HfZr2Pd [No. 123] | r2SCAN meta-GGA | cell volume per atom 20.5 Å³ per atom
3R-GaSe, uniaxial strain ε = +2.4% along [1-100] | DFT-LDA | calculated Eg 0.56 eV [experiment: unstrained GaSe (R3m): band gap = 2.0 eV]